{"formula": "BeO", "sg": "I4/m", "case": "+4.5% biaxial strain in the (001) plane", "xc": "PET-MAD-S 1.6+D3(BJ) (machine-learned potential)", "V/N [Å³ per atom]": 8, "observed": "unstrained BeO (P63mc): volume 6.90 Å³/atom (diffraction)"}
{"formula": "AlB5N6", "sg": "P3m1", "xc": "DFT (PBEsol)", "calculated direct band gap [eV]": 4.431}
{"formula": "Y2Zr2O7", "sg": "C2/m", "xc": "HSE06 hybrid DFT", "calculated band-gap energy [eV]": 6.0}
{"formula": "SrPtAs2", "sg": "P2/m", "xc": "optB88-vdW", "formation energy per atom [eV per atom]": -0.8}
{"formula": "CsRbH4N2", "sg": "Pm", "xc": "DFT (PBEsol)", "G_VRH [GPa]": 7.34, "E_VRH [GPa]": 18.73, "Poisson's ratio from the Hill-averaged bulk and shear moduli": 0.276, "polycrystalline P-wave velocity [km/s]": 2.704, "aggregate shear-wave velocity VS [km/s]": 1.505}
{"formula": "HfZr2C3", "sg": "P3m1", "xc": "r2SCAN meta-GGA", "lowest zone-centre optic mode frequency (negative when imaginary) [cm^-1]": 76.42}
{"formula": "Sc3Pt2Sn3", "sg": "P-62m", "xc": "PET-OMat-S (machine-learned potential)", "formation energy per atom [eV per atom]": -0.9}
{"formula": "Ir4PdAuZn6", "sg": "I4/mmm", "case": "+2% uniaxial deformation along [001]", "xc": "DFT (PBEsol)", "V/N [Å³ per atom]": 14}
{"formula": "Zr6WPt", "sg": "I4/mmm", "xc": "vdW-DF-cx", "N(E) within ~0.2 eV of EF [states/eV per atom]": 1.155}
{"formula": "Na2Al2S3Se", "sg": "C2", "xc": "r2SCAN meta-GGA", "remark": "without LO-TO splitting", "highest phonon wavenumber at q = 0 (without LO–TO splitting) [cm^-1]": 448}
{"formula": "HfTeF2", "sg": "R3m", "xc": "PET-MAD-S 1.6 (machine-learned potential)", "V/N [Å³ per atom]": 16}
{"formula": "CdSnGeZnO4", "sg": "Pm", "xc": "optB88-vdW", "V/N [Å³ per atom]": 15}
{"formula": "Na4Au2PAs", "sg": "Amm2", "xc": "PBEsol+D3(BJ)-ATM+SOC", "remark": "without LO-TO splitting", "highest phonon wavenumber at q = 0 (without LO–TO splitting) [cm^-1]": 345}
{"formula": "Cd4Co", "sg": "I4/m", "case": "+0.75% isotropic strain within the (001) plane", "xc": "r2SCAN meta-GGA", "V/N [Å³ per atom]": 19}
{"formula": "HfTi2C3", "sg": "P3m1", "xc": "rev-vdW-DF2", "V/N [Å³ per atom]": 14}
{"formula": "TiGeSi2O8", "sg": "Immm", "xc": "SevenNet-l3i5 (machine-learned potential)", "V/N [Å³ per atom]": 9}
{"formula": "Hf2N2Se", "sg": "P63/mmc", "xc": "r2SCAN meta-GGA", "V/N [Å³ per atom]": 15}
{"formula": "HfPdNi2Ge2", "sg": "P4mm", "case": "+3% isotropic strain within the (001) plane", "xc": "DFT (PBEsol)", "bulk resistivity at room temperature [μΩ cm]": 62}
{"formula": "MgO", "sg": "P3m1", "xc": "r2SCAN meta-GGA", "remark": "without LO-TO splitting", "highest phonon wavenumber at q = 0 (without LO–TO splitting) [cm^-1]": 685, "observed": "MgO (rocksalt, Fm-3m): highest zone-centre phonon 401 cm⁻¹ (powder, IR absorption)"}
{"formula": "Pb6SnSe7", "sg": "I4/mmm", "xc": "PBE0+SOC", "calculated direct band gap [eV]": 0.466}
{"formula": "InGa3AlN5", "sg": "R3m", "xc": "r2SCAN meta-GGA", "formation energy per atom [eV per atom]": -0.7}
{"formula": "CaV2PdO8", "sg": "P-3", "xc": "r2SCAN meta-GGA", "remark": "without LO-TO splitting", "highest phonon wavenumber at q = 0 (without LO–TO splitting) [cm^-1]": 982}
{"formula": "TaAs", "sg": "I41md", "case": "sheared by +1.5% between the [001] and [110] axes", "xc": "r2SCAN meta-GGA", "strain energy [meV atom⁻¹]": 1.075, "τ [GPa]": 1.296}
{"formula": "ZnHgSnGeP4", "sg": "I-4", "xc": "PBEsol+D3(BJ)", "formation energy per atom [eV per atom]": -0.1}
{"formula": "Cs6OS2", "sg": "P-3m1", "xc": "r2SCAN+D3(BJ)", "conduction-band effective mass [m_0]": 0.48}
{"formula": "Mg2CdZnSe4", "sg": "Cm", "xc": "BLYP+D3", "V/N [Å³ per atom]": 26}
{"formula": "ErCu4Zn", "sg": "F-43m", "xc": "HSE06 hybrid DFT", "net magnetic moment μ [Bohr magnetons per atom]": 0.5}
{"formula": "Mg2AgAl", "sg": "P63/mmc", "xc": "EAM (force field)", "V/N [Å³ per atom]": 21}
{"formula": "Ca4Cu4SbAs3", "sg": "I4mm", "case": "pressurized to 20 GPa", "xc": "PET-OMat-S (machine-learned potential)", "lowest zone-centre optic mode frequency (negative when imaginary) [cm^-1]": 73.10}
{"formula": "BaS3", "sg": "P-421m", "case": "biaxially strained by +1.5% in the (001) plane, cell otherwise fixed", "xc": "revPBE0", "calculated direct band gap [eV]": 3.293, "observed": "BaS3 (P-421m): optical gap 2.6 eV (give or take 0.1, at room temperature, from a Tauc plot of transmittance, on a polycrystalline film)"}
{"formula": "BaFeO3", "sg": "Pm-3m", "case": "biaxially strained by -2.25% in the (001) plane, cell otherwise fixed", "xc": "DFT (PBEsol)", "N(E) within ~0.2 eV of EF [states/eV per atom]": 0.225, "DOS spin polarization near EF [%]": -26.91, "highest spin moment of any atom [Bohr magnetons]": 2.687, "strain energy [meV atom⁻¹]": 15.64, "mean in-plane stress σ∥ (positive = tensile) [GPa]": -10.13}
{"formula": "Nb2Ta", "sg": "C2/m", "case": "+1.5% uniaxial strain along [100]", "xc": "DFT-LDA", "N(E) within ~0.2 eV of EF [states/eV per atom]": 1.387, "Fermi velocity averaged over the Fermi surface [10⁵ m/s]": 4.798, "strain energy [meV atom⁻¹]": 1.035, "longitudinal stress in uniaxial tension (+) or compression (−) [GPa]": 1.546}